Calculated properties

GW (G0W0 from PBE) run on LaTaO4 (space group I-4m2), +1% uniaxial strain along [110] finished: calculated direct band gap = 4.360 eV
DFT (PBEsol) run on MgAg2SiTe4 (space group I-4) finished: calculated direct band gap = 0.825 eV
HSE06@PBE run on CdI2, ultrathin sheet, +3% biaxial strain in its plane finished: calculated direct band gap = 3.634 eV
DFT (PBE) run on Pb3ZrTi2O9 (space group Pm), +0.8% biaxial strain in the (010) plane finished: calculated direct band gap = 2.336 eV
rSCAN run on YAl2N3 (space group P-3m1), on the lattice of YSc2N3 finished: calculated direct band gap = 2.077 eV
HSE06@PBE run on Pb2HfZrO6 (space group I4/m) finished: calculated direct band gap = 3.358 eV
HSE06@PBE run on 2H-LiNbS2 (space group P6_3/mmc), at 8 GPa finished: calculated direct band gap = 2.061 eV
DFT (PBE) run on HfGe3O8 (space group Cmmm), on the lattice of HfTi3O8 finished: calculated direct band gap = 1.028 eV
r2SCAN+D3(BJ) run on GaAlAs2 (space group Cm) finished: calculated direct band gap = 1.499 eV
DFT (PBEsol) run on Pb2Zn2S3Se (space group P3m1) finished: calculated direct band gap = 1.354 eV
PBE0@PBE run on Lu2O3 (space group R-3) finished: calculated direct band gap = 6.601 eV; vs experiment: Lu2O3 (cubic, Ia-3): band gap 5.8 eV
GW (G0W0 from PBEsol) run on HfTi3O8 (space group P2/m), -1.5% biaxial strain in the (001) plane finished: calculated direct band gap = 3.703 eV
HSE06@PBE run on PbSb2O6-type SrSb2O6 (space group P-31m), -1.5% biaxial strain in the (0001) plane finished: calculated direct band gap = 4.960 eV
hybrid DFT (HSE06) run on Be3ZnO4 (space group Amm2), +2.4% shear strain between [001] and [010] finished: calculated direct band gap = 5.529 eV
DFT (PBE) run on MgGa2N2F2 (space group F-43m), on the lattice of MgAl2N2F2 finished: calculated direct band gap = 0.289 eV
PBE0@PBE run on CsCa4AsO3 (space group P-6m2) finished: calculated direct band gap = 3.332 eV
HSE06@PBE run on Ga2S2Te (space group I4_1md), +1.6% biaxial strain in the (001) plane finished: calculated direct band gap = 3.120 eV
rSCAN run on ZnSiN2 (space group R3m), +1.5% biaxial strain in the (0001) plane finished: calculated direct band gap = 0.855 eV
HSE06@PBE run on Ga2AlPAs2 (space group I-4m2), -1.2% biaxial strain in the (100) plane finished: calculated direct band gap = 2.054 eV
hybrid DFT (HSE06) run on brannerite-type ThTi2O6 finished: calculated direct band gap = 4.869 eV
PBE0@PBE run on CdZn3S3Se (space group Cm), +1.6% biaxial strain in the (001) plane, other dimensions held finished: calculated direct band gap = 3.071 eV
r2SCAN0 run on In6P3As2Sb (space group P-4m2) finished: calculated direct band gap = 1.579 eV
PBE0 run on SnPtS4 (space group P3m1), +1.6% biaxial strain in the (0001) plane finished: calculated direct band gap = 2.806 eV
PBE0@PBE run on WMoS2Se2 (space group Cm), -1% biaxial strain in the (100) plane finished: calculated direct band gap = 2.290 eV; vs experiment: WMoS2Se2 (alloy, P63/mmc): optical gap 1.74 eV (nanostructure, UV-Vis absorbance)